Calculated properties

orthorhombic LuSi₂ in Cmcm; r2SCAN meta-GGA; formation energy -0.49 eV per atom
RbMg2BiTe in I4mm, temperature: 300; r²SCAN+rVV10; lattice thermal conductivity in its best direction at 300 K by the Boltzmann equation in r2SCAN 1.93 W/(m K); lattice thermal conductivity in its worst direction at 300 K by the Boltzmann equation in r2SCAN 0.62 W/(m K); ratio of the best direction's lattice thermal conductivity to the worst's at 300 K by the Boltzmann equation in r2SCAN 3.11; mean lattice thermal conductivity with one isotope of each element at 300 K by the Boltzmann equation in r2SCAN 1.53 W/(m K); share of the lattice thermal conductivity that is tunnelling between modes at 300 K by the Boltzmann equation in r2SCAN 4 %; share of the heat-carrying phonons' scattering that is by four-phonon collisions at 300 K by the Boltzmann equation in r2SCAN 17 %
tetragonal LaSCl in P4/nmm; r²SCAN+D4; volume 27.1 Å³ per atom [experiment: LaSCl (Pbcm): volume = 28.01 Å³/atom (diffraction)]
CdGaSbSe in R3m; a fit to the RPA's screening (on r²SCAN's bands); inverse range of the screening 1.16 Å⁻¹